Computed values

| compound | symmetry | system | measured | theory | remark | calculated E_gap [eV] |
|---|---|---|---|---|---|---|
| AgAs₂Au₂Cs₃ | C2/m | - | - | HSE06 with spin-orbit coupling | - | 1.62 |
| MoN₃Y | Cc | - | - | r2SCANh | - | 2.91 |
| Fe₃MoO₆ | R3̄ | - | - | HSE06 | - | 0.54 |
| GeMoV₈ | P2/m | - | - | r2SCAN | - | 0.00 |
| CoNdSb₂ | P4/nmm | - | - | r2SCAN | 4f levels left out | 0.00 |
| CrGaRu₂ | Fm3̄m | - | - | r2SCAN | - | 0.00 |
| Bi₂Ca₂ClO₁₂P₃ | P1 | - | - | r2SCAN+rVV10 | - | 3.63 |
| F₅In₃ | Pm | - | - | HSE06 | - | 2.93 |
| La₄O₁₂ReTi₂ | R3̄ | - | - | HSE06 | - | 2.39 |
| gallium(III) phosphate | Cmcm | without spin polarization | GaPO4 (P3121): band gap 7.1 eV | r2SCAN | - | 4.60 |
| Fe₅V₃Zn₂ | I4/mmm | - | - | r2SCAN | - | 0.00 |
| L21 GaNi₂Ta | - | - | - | r2SCAN | - | 0.00 |
| thortveitite-type indium pyrosilicate | - | - | - | HSE06 | - | 4.72 |
| As₂Bi₄S₃ | P3m1 | - | - | r2SCAN+rVV10 | - | 0.00 |
| MgSiO3 | C2/m | - | MgSiO3 (enstatite, Pbca): band gap 8.8 eV (300 K, normal-incidence specular reflectance) | HSE06 | - | 6.27 |
| Bi₄Fe₃MnO₁₂ | Cc | - | - | HSE06 | - | 2.32 |
| Ag₃Ge₂ | P6̄m2 | - | - | r2SCAN | - | 0.00 |
| Co4Rh5Be3 | P4/mmm | - | - | PBEsol | - | 0.00 |
| NaTa3O6 | Immm | - | - | r2SCANh | - | 0.20 |
| SiF4 | I-43m | - | - | HSE06 | - | 10.29 |
| O₁₈Pb₅SnTi₆ | P4mm | - | - | HSE06 | - | 2.11 |
| FMn₂N | Pna2₁ | - | - | r2SCAN | - | 0.98 |
| antimonic oxide | C2/c | - | Sb2O5 (phase not stated): band gap 3.0 eV (anodic passive film on the metal) | r2SCANh | - | 2.31 |
| Be₂C₂Mo | P6₃/mmc | - | - | r2SCAN | - | 0.00 |